Computed values

| compound | symmetry | case | functional | volume [A^3/atom] | measured |
|---|---|---|---|---|---|
| rutile-type RuO2 | - | - | MS-B86bl | 10.6 | volume 10.45 Å³/atom (diffraction) |
| CH7N7O4 | Pc | ε_biax = +3.6% in the (001) plane | rVV10 | 9.3 | unstrained CH7N7O4 (Pc): volume 9.59 Å³/atom (293 K, diffraction) |
| Na3In3Ga2N6 | P-6 | - | LDA | 14.1 | - |
| YHCl2 | P63/mmc | +0.5% uniaxial strain along [1-100] | rVV10 | 19.7 | - |